First-principles data

Q: What does r²SCAN+U give for Sr2GdCu3O7 in Pmmm, No. 47?
A: The volume is 12.7 Å³ per atom.

Q: What does DFT-HSE06 give for famatinite-type InGa3N4?
A: The volume is 12.3 Å³ per atom.

Q: What does DFT-HSE06 give for LuTiTaO6 in P2_1/c, No. 14?
A: The volume is 11.5 Å³ per atom.

Task: estimate the DFT-r2SCAN result for YTiNi in P4/nmm, No. 129.
Answer: volume 19.4 Å³ per atom

Task: estimate the HSEsol result for In2GeS in I-42d, No. 122.
Answer: volume 26.9 Å³ per atom

Task: estimate the r²SCAN+U result for Tl2MoF5 in C2/c, No. 15.
Answer: volume 18.1 Å³ per atom

Task: estimate the DFT-PBEsol result for Sr3Cu2Si3 in Amm2, No. 38.
Answer: volume 24.9 Å³ per atom

Task: estimate the r²SCAN+rVV10 result for CaCdZn2Se4 in I-4.
Answer: volume 26.6 Å³ per atom

Q: What does DFT-r2SCAN give for Ta2Ni9Cu in C2/m?
A: The volume is 11.6 Å³ per atom.

Task: estimate the r²SCAN+rVV10 result for ilmenite-type cobalt titanate.
Answer: volume 10.1 Å³ per atom
In the lab, it shows a volume of 10.31 Å³/atom (diffraction).

Task: estimate the r²SCAN+U result for AgAsO4 in C2/c, No. 15.
Answer: volume 15.0 Å³ per atom

Q: What does DFT-HSE06 give for thallium gallium telluride in I4/mcm, No. 140?
A: The volume is 31.8 Å³ per atom.
Experiment gives TlGaTe2 (I4/mcm) a volume of 30.48 Å³/atom (diffraction).

Task: estimate the DFT-r2SCAN result for HfCu2Al5 in I4/mmm.
Answer: volume 14.9 Å³ per atom

Q: What does r²SCAN+rVV10 give for ThSiTe in I4/mmm, No. 139?
A: The volume is 26.6 Å³ per atom.

Q: What does DFT-r2SCAN give for Sr3HgN in Pm-3m, No. 221?
A: The volume is 28.7 Å³ per atom.

Task: estimate the DFT-r2SCAN result for In5Se8 in P-42m, No. 111.
Answer: volume 30.8 Å³ per atom

Task: estimate the DFT-r2SCAN result for TiAl2 in Cmmm, No. 65.
Answer: volume 15.7 Å³ per atom
Measurements on it find a volume of 16.09 Å³/atom (diffraction).

Task: estimate the DFT-r2SCAN result for ZnRh2O4 in Fd-3m.
Answer: volume 11.1 Å³ per atom
In experiments on it, the volume is 11.12 Å³/atom (diffraction).

Task: estimate the r²SCAN+D4 result for Ga2(C8H22N2)(PO4)2F2 in P-1, No. 2 (spin polarisation off).
Answer: volume 9.3 Å³ per atom

Q: What does r²SCAN+rVV10 give for BeSiAsP in Cc, No. 9?
A: The volume is 17.7 Å³ per atom.

Task: estimate the DFT-HSE06 result for Na2Sb4O11 in R-3c, No. 167.
Answer: volume 11.7 Å³ per atom

Task: estimate the DFT-HSE06 result for Ag2CdSiS4 in I-42m, No. 121.
Answer: volume 22.5 Å³ per atom

Q: What does DFT-r2SCAN give for ZnIn2SeS3 in P1, No. 1?
A: The volume is 25.0 Å³ per atom.

Q: What does DFT-r2SCAN give for Ba2Pt3 in Cmce, No. 64?
A: The volume is 25.2 Å³ per atom.